Simulation summary

compound; space group; case; method; remark; result; experiment
YGa2N3; P-3m1; -; HSEsol; -; calculated minimum direct band gap 2.440 eV; -
CdAgMg2; Fm-3m, #225; at 8 gigapascals; PBEsol; -; mean atomic volume 17.1 Å^3/atom; -
Mn3Li3SbO8; C2/m, #12; +2.4% biaxial strain parallel to (001); PBEsol; -; magnetic moment 0.20 μ_B/atom; -
CuNaH2S2; Pccm, #49; +0.5% biaxial strain parallel to (010); PBE; -; CBM effective mass 0.34 mₑ; -
beta-InSe; P63/mmc; -1.5% biaxial strain in the (0001) plane; LDA; -; CBM effective mass 0.08 mₑ; unstrained InSe (phase not stated): electron mass 0.143 m_e
Co4SmC4; P42/nmc, #137; -; PBE; -; "a 4.862 Å; unit-cell parameter c 7.132 Å"; -
Zn5MgO6; P3m1, #156; -; PBE; -; calculated minimum direct band gap 0.966 eV; -
Pd4NaSb2; R-3m, #166; -; SevenNet-0 (machine-learned potential); -; E_form -0.46 eV atom⁻¹; -
L12 SnPt3; Pm-3m, #221; -; r2SCAN; -; "a 4.030 Å; density ρ 17.87 g/cc; mean nearest-neighbour (NN) spacing 2.849 Å"; a = 3.993 Å (ordered Cu3Au type)
ZnMnTe2; P-4m2, #115; -1.5% biaxial strain parallel to (001); MACE-MPA-0 (machine-learned potential); -; mean atomic volume 30.9 Å^3/atom; -
HgSO4; F-43m, #216; at 4 gigapascals; PBE; -; mean atomic volume 24.0 Å^3/atom; HgSO4 (Pmn21) at ambient pressure: volume 12.65 Å³/atom (diffraction)
ordered Hg0.25Zn0.75S; P3m1, #156; under +3.38% shear between [1-100] and [11-20]; WC; -; directionally averaged hole effective mass (harmonic mean) 0.506 mₑ; -
Fe3LaSi2; P6/mmm, #191; +2.4% biaxial strain parallel to (0001); rSCAN; -; "density of states within about 0.4 eV of the Fermi energy 0.722 states/eV per atom; maximum local spin moment 2.416 μB; avg. in-plane stress (+ = tension) 3.341 GPa"; -
AuCsSe; Cmcm, #63; +2.25% biaxial strain parallel to (001); MACE-MPA-0 (machine-learned potential); -; "E(ε) − E(0) 2.083 meV/atom; avg. in-plane stress (+ = tension) 0.355 GPa"; -
zincblende Si0.5Ge0.5; -; +0.8% biaxial strain parallel to (001); GW (G0W0@PBE); -; calculated band gap Eg 0.88 eV; Si0.5Ge0.5 (alloy, amorphous): optical gap 1.45 eV (film, hydrogenated a-Si,Ge:H, about 50 at.% Ge, glow discharge, Tauc plot)
VBe12; I4/mmm, #139; (001) biaxial strain, ε∥ = +1%, ε⊥ = 0; LDA; -; magnetic moment 0.00 μ_B/atom; -
cubic perovskite VSrO3; -; (001)-layered antiferromagnetic order; PBE; -; "density ρ 5.367 g/cc; mean nearest-neighbour (NN) spacing 2.091 Å"; -
AlGaIn4Sb6; P3m1, #156; -; PBEsol; doubtful; "elastic modulus C44 18.01 GPa; VRH Poisson's ratio 0.317; HV (empirical estimate) 2.837 GPa; aggregate compressional wave velocity VP 3.585 km/s; transverse sound velocity vt of the polycrystalline aggregate 1.857 km/s; Debye temperature ΘD from the average sound velocity 193.6 K"; -
L12 TaCo3; Pm-3m; -; PBEsol; -; "density of states within about 0.2 eV of the Fermi energy 0.969 states/eV per atom; average vF 2.585 10⁵ m/s"; -
ordered In0.5Ga0.5N; P3m1, #156; (0001) biaxial strain, ε∥ = +2.4%, ε⊥ = 0; PBEsol; -; "E(ε) − E(0) 15.74 meV/atom; avg. in-plane stress (+ = tension) 7.642 GPa"; -
BaPbSn2O6; Amm2; +0.5% biaxial strain in the (001) plane; r2SCAN; -; lowest zone-centre optic mode frequency (negative when imaginary) -30.94 cm^-1; -
Ga3NPAs; Imm2; -; PET-MAD-S 1.6 (machine-learned potential); -; mean atomic volume 17.7 Å^3/atom; -
TiLi5NAs2; P4/mmm, #123; -; MACE-MPA-0 (machine-learned potential); without LO-TO splitting; highest phonon wavenumber at q = 0 (without LO–TO splitting) 587 cm^-1; -
wurtzite CdTe; -; Cmc2₁ starting structure; PBEsol; -; "elastic modulus C33 71.51 GPa; elastic modulus C44 11.81 GPa; ΔE relative to the WZ phase -0.01 meV/atom; VRH Poisson's ratio 0.351; aggregate compressional wave velocity VP 3.216 km/s; transverse sound velocity vt of the polycrystalline aggregate 1.540 km/s"; "CdTe (F-43m): Poisson's ratio 0.4; CdTe (zincblende, F-43m): longitudinal speed of sound 3.35 km/s, transverse speed of sound 1.7 km/s (300 K)"
W3Ta2N5; P-6m2, #187; +2.4% biaxial strain parallel to (0001); PBE; -; "a 2.978 Å; unit-cell parameter c 14.27 Å; density ρ 14.90 g/cc; mean nearest-neighbour (NN) spacing 2.225 Å; shortest Ta–neighbor distance in the first coordination shell 2.238 Å; maximum distance from Ta to its first-shell neighbors 2.247 Å"; -
PdCo3Si4; R3, #146; uniaxially strained by +1.5% along [0001]; GFN1-xTB (tight binding); -; "E(ε) − E(0) 1.094 meV/atom; tension-positive uniaxial stress 1.794 GPa"; -
AlBP2; P-3m1; -; PBE+D4; -; mean atomic volume 15.2 Å^3/atom; -
VHf3Se8; -; two-dimensional (2D) nanosheet; PBE; doubtful: the average over energy may be far from the value at the Fermi level itself, and can even change the other way; density of states within about 0.2 eV of the Fermi energy 0.476 states/eV per atom; -
ZnMgSi2O6; Cm, #8; uniaxially strained by -1% along [010]; PBEsol; -; "E(ε) − E(0) 1.063 meV/atom; tension-positive uniaxial stress -3.137 GPa"; -
MoTiN2; P-6m2, #187; -; PBEsol; -; "density ρ 7.509 g/cc; mean nearest-neighbour (NN) spacing 2.124 Å; a 2.866 Å; unit-cell parameter c 5.343 Å; mean distance d_avg of the 6 nearest atoms from the Ti site 2.131 Å"; -
HfTiCl8; P2; -; PBE+D3(BJ); doubtful; CBM effective mass 4.83 mₑ; -
GaIn2N3; Cm, #8; -1% biaxial strain parallel to (010); PET-MAD-S 1.6 (machine-learned potential); -; "E(ε) − E(0) 2.316 meV/atom; avg. in-plane stress (+ = tension) -2.687 GPa"; -